Simulation summary

Formula & Symmetry & Case & experiment & Theory & Remark & Bulk modulus [GPa] \\
\hline
ordered Sn1.25Ge0.75Pb & P3m1, trigonal & - & - & MACE-MPA-0 (machine-learned potential) & - & 36 \\
CrCl2 & Cmc21 & - & - & HSE06+D3 & not the ground state & 17 \\
Ce2N2Cl5 & Cmmm, orthorhombic & - & - & SevenNet-0 (machine-learned potential) & - & 22 \\
RuOsLi2F12 & C2, monoclinic & - & - & SevenNet-0 (machine-learned potential) & - & 24 \\
CdFr4P2 & R-3m, rhombohedral & - & - & PET-MAD-S 1.6 (machine-learned potential) & - & 17 \\
PtMn5 & C2/m, monoclinic & - & - & PET-OMat-S (machine-learned potential) & - & 122 \\
InVTiC & P63mc, hexagonal & - & - & DFT (PBEsol) & - & 141 \\
Mg2Y2O5 & P63/mmc & on the lattice of Mg2Sc2O5 & - & r2SCAN meta-GGA & - & 222 \\
TiNi2Ga & P4/mmm & - & - & BEEF-vdW & - & 145 \\
alpha-quartz germanium(IV) oxide & P3121, trigonal & - & bulk modulus = 42 GPa (single crystal, from measured single-crystal elastic constants) & r2SCAN meta-GGA & - & 44 \\
AgPtIn3 & P2/m & - & - & PET-OMat-S (machine-learned potential) & - & 68 \\
Co2MgAsP & Cm, monoclinic & - & - & PET-OMat-S (machine-learned potential) & - & 123 \\
AlAg2Ti & Fm-3m, cubic & - & - & PET-OMat-S (machine-learned potential) & - & 116 \\
Ba2PtNiS6 & Fm-3m & - & - & r2SCAN meta-GGA & - & 78 \\
potassium metatantalate & Cmmm, orthorhombic & - & KTaO3 (Pm-3m): bulk modulus = 230 GPa & r2SCAN meta-GGA & - & 149 \\
BiIn2YTe4 & P2/m, monoclinic & - & - & PET-OMat-S (machine-learned potential) & - & 27 \\